| formula | space group | system | method | result | lab value |
|---|---|---|---|---|---|
| Sc2CoGe2 | C2/m | - | r2SCAN meta-GGA | density 5.75 g/cm³; energy above competing phases 5 meV/atom; cohesive energy 4.87 eV/atom; states at Fermi level 0.57 per eV per atom | - |
| Mg2MnH7 | Cmme | - | r2SCAN meta-GGA | density 2.54 g/cm³; energy above competing phases 9 meV/atom; cohesive energy 2.51 eV/atom | - |
| Y7Ir5Te8 | Amm2, orthorhombic | - | r2SCAN+rVV10 | volume 26.5 Å³/atom | - |
| CsBi2CuS4 | C2/m, monoclinic | - | r2SCAN+rVV10 | volume 26.4 Å³/atom | CsBi2CuS4 (Cmc21): volume = 26.35 Å³/atom (diffraction) |
| BaHg3Tl | I4mm, tetragonal | - | r2SCAN meta-GGA | volume 30.2 Å³/atom | - |
| PbGe(AsO4)2 | C2/m | - | derived from r2SCAN and from AFQMC on cohesion (with the RPA's size correction) | cohesive energy by AFQMC per volume 0.336 eV/Å³ | - |
| antimony telluride (Sb2Te3) | C2/m, monoclinic | - | r2SCAN+D4 | energy of formation -0.09 eV/atom | Sb2Te3 (rhombohedral, R-3m): formation enthalpy = -56.5 kJ/mol (298 K) |
| CaOsN2 | Cm, monoclinic | non-spin-polarized | r2SCAN+rVV10 | energy of formation -0.45 eV/atom | - |
| CaNi3CoO8 | C2/m, monoclinic | - | r2SCAN+U | volume 11.5 Å³/atom | - |
| KBiClF7 | C2/m, monoclinic | - | r2SCAN meta-GGA | computed band gap 2.25 eV | - |
| strontium aluminum fluoride (SrAlF5) | Pnma, orthorhombic | - | r2SCAN meta-GGA | net moment 0.00 μB/atom | - |
| HfNi2Be2 | I4/mmm, tetragonal | - | r2SCAN meta-GGA | volume 11.5 Å³/atom | - |
| V6GaSn | Pm-3 | - | GGA-PBE | volume 14.5 Å³/atom | - |
| K2NiBr4 | I4/mmm | - | r2SCAN+rVV10 | energy of formation -1.40 eV/atom | - |
| La4Ni3O10 | Cmce | - | r2SCAN meta-GGA | volume 12.2 Å³/atom | volume = 12.16 Å³/atom (diffraction) |
| 1T-germanium disulfide | - | non-spin-polarized | HSE06+D3 | computed least direct gap 2.11 eV; density 4.04 g/cm³ | GeS2 (orthorhombic, Fdd2): density = 2.94 g/cm³ (287 K) |